1. calcium nitride bromide (space group R3̄m), (112̄0) surface plane, 7.3 Å thick film: PBE+D4 ionization energy 3.05 eV
2. Ge₄Bi₃SbTe₁₀ (space group Pm): r2SCAN meta-GGA (remark: doubtful: the k-mesh, or the interpolation on it, may be too coarse) volume 33.3 Å³ per atom
3. BaSrZrTiO6 (space group Pmmm): rigid-ion Morse (force field) bulk modulus 172 GPa
4. Na₄Li₂CdBr₈ (space group I4/mmm): SevenNet-l3i5+D3(BJ) (machine-learned potential) volume 25.4 Å³ per atom
5. MgCdZn6O8 (space group Cm): mBJ calculated band gap 2.60 eV
6. InCu₃O₂ (space group R3̄m), (0001) surface plane, 9.8 Å thick film: WC surface energy 0.27 J/m²
7. In₄Al₃GaN₈ (space group Pm): SevenNet-0 (machine-learned potential) bulk modulus 158 GPa
8. AgSe (space group F-43m), Li substituting for Ag, 1 in 16: DFT (PBEsol) density of states within about 0.4 eV of the Fermi level 0.845 states/eV per atom
9. ordered In₀.₆Ga₀.₄As (space group Cm), (010) surface plane, 6.4 Å thick film: DFT (PBE) surface energy 0.50 J/m²
10. Al₂B₃N₅ (space group Cm): r2SCAN meta-GGA lattice constant a 5.710 Å, lattice constant b 2.660 Å, lattice constant c 11.53 Å, β of the conventional cell 91.91 °
11. LiInTe2 (space group P3m1), (11-20) surface, 4.5 Å film: DFT (PBEsol) calculated smallest direct gap 2.195 eV; vs lab value: bulk LiInTe2 (tetragonal, I-42d): band gap = 1.5 eV (direct)
12. PbCdSSe (space group R3m), (112̄0) surface plane, 4.1 Å thick film: HSE06@PBE ionization energy 5.70 eV
13. indium monotelluride (space group I4/mcm), neutral In monovacancy (10-fold site), indium-rich, 32 atoms/cell: PET-MAD-S 1.6 (machine-learned potential) formation energy 0.45 eV
14. gallium germanium telluride (space group R3̄m), freestanding sheet, number of layers: 1: HSE06 hybrid DFT calculated smallest direct gap 1.652 eV
15. BiSbTe3 (space group P2/m), sheet, 2 layers: r²SCAN+D4 electron affinity 4.25 eV
16. CdHgS2 (space group R3m), Se substituting for S (next to 3 Cd and 1 Hg), 1 in 14: AM05 (remark: doubtful: it includes the strain energy of another functional's geometry) substitution energy -0.01 eV
17. PtPdCo₂ (space group Pmmm), (110) surface plane, 4.4 Å thick film: DFT (PBE) density of states within about 0.2 eV of the Fermi level 1.334 states/eV per atom, spin polarisation near the Fermi level -75.07 %, largest spin moment on one atom 2.048 μB
18. Ag5Pb2O6 (space group P-31m): r2SCAN meta-GGA density of states within about 0.4 eV of the Fermi level 0.100 states/eV per atom
19. CdMg₃ZnTe₅ (space group Pm): DFT (PBEsol) formation energy -0.63 eV per atom
20. ordered Ta₀.₅Nb₀.₅C (space group R3̄m): r2SCAN meta-GGA lattice constant a 3.164 Å, lattice constant c 31.00 Å, density 11.04 g/cm³, mean distance to the nearest neighbour 2.230 Å, shortest distance between two atoms 2.221 Å
21. rhodium (space group Fm3̄m): SevenNet-0 (machine-learned potential) volume 14.3 Å³ per atom; vs lab value: volume = 13.75 Å³/atom (diffraction)
22. TaWTe₄ (space group P6̄m2), neutral Te monovacancy (next to 3 W), simulation box of 24 atoms: RPBE (remark: doubtful) density of states within about 0.4 eV of the Fermi level 0.505 states/eV per atom
23. ordered In₀.₄Ga₀.₆As (space group Cm), (010) surface plane, 6.2 Å thick film: r2SCAN meta-GGA ionization energy 5.19 eV
24. Bi2O2Te (space group I4/mmm), (101) surface, 3.8 Å film: r2SCAN meta-GGA electron affinity 3.69 eV